Simulation summary

1. ScIrGa in P-62m, (10-10) surface, 12.1 Å film: TASK density of states within about 0.2 eV of the Fermi energy 0.607 states/eV per atom
2. AlB2-type CrB2: DFT (LDA) density of states within about 0.2 eV of the Fermi energy 0.900 states/eV per atom, Fermi-surface average of vF 2.552 10⁵ m/s, DOS spin polarization near EF 57.78 %, largest on-site spin moment 0.811 Bohr magnetons; vs expt.: ordered moment 0.5 μB (hexagonal C32 (AlB2-type), single crystal, for Cr, neutron scattering)
3. tetragonal SrAuZn2Sn(100) surface in I4mm, 4.4 Å film: hybrid DFT (HSE06) density of states within about 0.2 eV of the Fermi energy 0.266 states/eV per atom
4. tetragonal NbRu5Al4 in P4/mmm: HSEsol+SOC density of states within about 0.2 eV of the Fermi energy 0.434 states/eV per atom
5. monoclinic Ta2Pt4Ni3 in C2/m: HISS density of states within about 0.2 eV of the Fermi energy 0.405 states/eV per atom
6. YCuPb, (10-10) film, about 8 Å thick, with Ag for the outermost Cu: hybrid DFT (HSE06) density of states within about 0.2 eV of the Fermi energy 0.462 states/eV per atom
7. Ti4Mo3 in C2/m, (110) surface, 8.0 Å film: hybrid DFT (HSE06) density of states within about 0.2 eV of the Fermi energy 0.779 states/eV per atom
8. monoclinic Nb2Te(110) surface in C2/m, 10.2 Å film: DFT (PBEsol) density of states within about 0.2 eV of the Fermi energy 0.695 states/eV per atom
9. orthorhombic CaPtAl(010) surface in Pbcm, 11.3 Å film: DFT (r2SCAN) (remark: doubtful) density of states within about 0.2 eV of the Fermi energy 0.438 states/eV per atom
10. tetragonal BaPd2GeAs(100) surface in I4/mmm, 6.6 Å film: DFT (PBEsol) (remark: doubtful) density of states within about 0.2 eV of the Fermi energy 0.603 states/eV per atom
11. Tb2Fe2CSi2 in C2/m: DFT (r2SCAN) density of states within about 0.2 eV of the Fermi energy 0.444 states/eV per atom, DOS spin polarization near EF -0.51 %, largest on-site spin moment 6.004 Bohr magnetons
12. tetragonal ThCuPO(101) surface in P4/nmm, 10.5 Å film: hybrid DFT (HSE06) density of states within about 0.2 eV of the Fermi energy 0.038 states/eV per atom
13. trigonal Ca2Cu4SiGe(10-10) surface in P-3m1, 7.1 Å film: hybrid DFT (HSE06) density of states within about 0.2 eV of the Fermi energy 0.185 states/eV per atom
14. MnNi4Ge in C2/m, (100) surface, 11.2 Å film: HSEsol density of states within about 0.2 eV of the Fermi energy 0.228 states/eV per atom, DOS spin polarization near EF 6.46 %, largest on-site spin moment 3.887 Bohr magnetons
15. trigonal LaAl2C2 in P-3m1: vdW-DF3-opt1 density of states within about 0.2 eV of the Fermi energy 0.255 states/eV per atom
16. RuCuAl4, (100) film, about 12 Å thick, with Ni for the outermost Al: DFT (PBEsol) density of states within about 0.2 eV of the Fermi energy 0.523 states/eV per atom
17. tetragonal ScRu4Sn3(100) surface in I4/mmm, 11.2 Å film: hybrid DFT (HSE06) density of states within about 0.2 eV of the Fermi energy 0.280 states/eV per atom
18. TaAu2Cu in P4mm, (110) surface, 6.1 Å film: MS-PBEl density of states within about 0.2 eV of the Fermi energy 0.642 states/eV per atom
19. AgOF in C2/m, (010) surface, 7.2 Å film: DFT (r2SCAN) (remark: doubtful: the cell's symmetry or starting geometry may have kept it from a lower structure) density of states within about 0.2 eV of the Fermi energy 0.706 states/eV per atom
20. Y2CuAl3 in Cm, (010) surface, 8.9 Å film: DFT (r2SCAN) (remark: doubtful) density of states within about 0.2 eV of the Fermi energy 0.599 states/eV per atom
21. hexagonal YCuZn in P-62m: DFT (r2SCAN) density of states within about 0.2 eV of the Fermi energy 0.648 states/eV per atom
22. Sc6Sb3AsSe2 in C2/m, (010) surface, 17.7 Å film: vdW-DF-cx density of states within about 0.2 eV of the Fermi energy 0.428 states/eV per atom
23. tetragonal Ti2CoGa(110) surface in P4/mmm, 9.8 Å film: DFT (r2SCAN) density of states within about 0.2 eV of the Fermi energy 0.941 states/eV per atom
24. monoclinic TiVS3(010) surface in P2_1/m, 9.7 Å film: WC density of states within about 0.2 eV of the Fermi energy 0.622 states/eV per atom
25. tetragonal Au2GaSb(110) surface in I-42d, 9.6 Å film: DFT (LDA) density of states within about 0.2 eV of the Fermi energy 0.433 states/eV per atom
26. tetragonal SrLa4Te5(100) surface in I4/mmm, 6.8 Å film: AM05 density of states within about 0.2 eV of the Fermi energy 0.503 states/eV per atom
27. tetragonal MnAuAg(110) surface in I4mm, 9.4 Å film: DFT (PBEsol) density of states within about 0.2 eV of the Fermi energy 0.521 states/eV per atom, DOS spin polarization near EF -37.30 %, largest on-site spin moment 4.067 Bohr magnetons
28. UPdGa in P-62m: hybrid DFT (HSE06) density of states within about 0.2 eV of the Fermi energy 0.385 states/eV per atom, DOS spin polarization near EF -4.17 %, largest on-site spin moment 2.078 Bohr magnetons
29. Pd3Cu in P63/mmc, (0001) surface, 4.4 Å film: DFT (PBEsol) (remark: doubtful) density of states within about 0.2 eV of the Fermi energy 1.391 states/eV per atom
30. Ga3Al2N3P2 in R3m: hybrid DFT (HSE06) density of states within about 0.2 eV of the Fermi energy 0.036 states/eV per atom
31. Ca2MgPd2 in Immm, (010) surface, 11.7 Å film: DFT (r2SCAN) density of states within about 0.2 eV of the Fermi energy 0.480 states/eV per atom
32. TaNb2 in Cmmm, (010) surface, 6.9 Å film: SCAN+rVV10 density of states within about 0.2 eV of the Fermi energy 1.313 states/eV per atom